DFT results

rev-vdW-DF2 gives NaMnAs [#129] (remark: not the ground state) a mean density of states in a window of roughly ±0.2 eV centred on E_F of 0.607 states/eV per atom, a spin polarisation near the Fermi level of 2.92 % and a maximum local spin moment of 1.744 μB. In the lab, NaMnAs (P4/nmm) shows an ordered moment of 4.01 μB (for Mn, at 14 K, by neutron diffraction).
GW (G₀W₀@HSE06) gives InSc2Al4N7 [#160] (+1% biaxial strain in the (0001) plane) a theoretical E_g^dir of 3.045 eV.